First-principles data

orthorhombic GaInLu2N4 in Amm2
functional: DFT-HSE06
calculated Eg: 1.8 eV

orthorhombic Mo4TaTi3 in Pmm2
functional: PET-OMAD-S (machine-learned potential)
remark: without LO-TO splitting
highest optical phonon frequency at Γ: 329 cm^-1

TaV2C2 in R-3m
functional: DFT-r2SCAN
phonon-limited basal-plane resistivity at 300 K: 17.93 μΩ·cm
ρc (phonon-limited, 300 K): 16.03 μΩ·cm
λep: 0.392
electron mean free path at 300 K: 6.438 nm

tetragonal Bi4GeMg2Si in I-4
functional: PET-OMat-S (machine-learned potential)
minimum optical phonon frequency ω_min at the Γ point (imaginary modes negative): 13.12 cm^-1

hexagonal Ca2IN in P6_3/mmc, at 1 GPa
functional: SevenNet-0 (machine-learned potential)
volume: 23 Å^3/atom

trigonal GeS3SnTe in P3m1, -1% biaxial strain in the (0001) plane
functional: rev-vdW-DF2
average DOS within approximately ±0.2 eV of the Fermi level: 0.495 states/eV per atom
elastic strain energy: 0.836 meV per atom
mean in-plane normal stress in the tension-positive convention: -0.435 GPa

β-molybdenum monoboride, +3.6% biaxial strain in the (100) plane
functional: rev-vdW-DF2
minimum optical phonon frequency ω_min at the Γ point (imaginary modes negative): 174.7 cm^-1

K2SnGeTe4 in Fmm2
functional: WC
calculated minimum vertical band gap: 0.262 eV

rhombohedral CuNi3 in R-3m
functional: DFT-r2SCAN
calculated Eg: 0.0 eV

orthorhombic Bi2Se2Te in Immm
functional: DFT-r2SCAN
calculated minimum vertical band gap: 0.662 eV
expt.: Bi2Se2Te (alloy, R-3m): band gap 0.25 eV (ARPES at 10-80 K)

monoclinic I2K3N4Na in Cm
functional: PET-MAD-S 1.6 (machine-learned potential)
E_f: -0.8 eV/atom

Pd2Si in P-62m
functional: DFT (LDA)
average DOS within approximately ±0.2 eV of the Fermi level: 0.204 states/eV per atom